We ran DFT-r2SCAN on Al1 Ni1 Ta1 [Imma] and found that its spin polarisation of the current, negative for the minority spin is 3 %, its lowest plasma frequency of any direction is 3.06 eV, its highest plasma frequency of any direction is 3.32 eV, its resistivity times mean free path is 16.2 10⁻¹⁶ Ω m², its resistivity times mean free path, along the best axis is 14.8 10⁻¹⁶ Ω m² and its resistivity times mean free path, along the worst axis is 18.7 10⁻¹⁶ Ω m². When Ca1 Cd1 O12 Pb2 Te2 [P-3] is calculated with r2SCAN+rVV10, the net magnetic moment is 0.00 μB per atom. When Cr1 Mo1 O4 [I41md] is calculated with r2SCAN+U, the net magnetic moment is 0.67 μB per atom. We ran r2SCAN+rVV10 on CsY16Ni14Bi14Te4 [Pm] and found that its density is 7.79 g/cm³, its energy above competing phases is 14 meV/atom, its cohesive energy is 4.65 eV/atom and its states at Fermi level is 0.07 per eV per atom. When Al3 Cd1 Li1 P4 [P-43m] is calculated with DFT-HSE06, the calculated least direct gap is 2.36 eV and the calculated band gap with spin-orbit coupling is 2.33 eV. We ran DFT-HSE06 on As1 Pd3 [I-4] and found that its formation energy is -0.50 eV per atom. We ran DFT-r2SCAN on La1 O16 Sc8 Sr3 [Pm] and found that its density is 4.82 g/cm³, its energy above competing phases is 20 meV/atom, its cohesive energy is 6.74 eV/atom and its states at Fermi level is 0.09 per eV per atom. We ran a hybrid's calculation of manganese's light (HSE06 ΔSCF on r2SCAN+U's structure, scaled to measurement) on Al2 Mg3 O12 Si3 [Ia-3d] and found that its energy of Mn²⁺'s emission is 2.17 eV.